Q: What does PBEsol+SOC give for L10 PtCo (space group P4/mmm, #123)?
A: The N(E) within ~0.2 eV of E$_{F}$ is 1.149 states/eV per atom, the largest local spin magnetic moment μ$_{spin}$ is 1.792 Bohr magnetons and the magnitude of the largest atomic orbital magnetic moment is 0.088 Bohr magnetons.
As measured, it has an ordered moment of 1.7 μB (for Co, on a powder).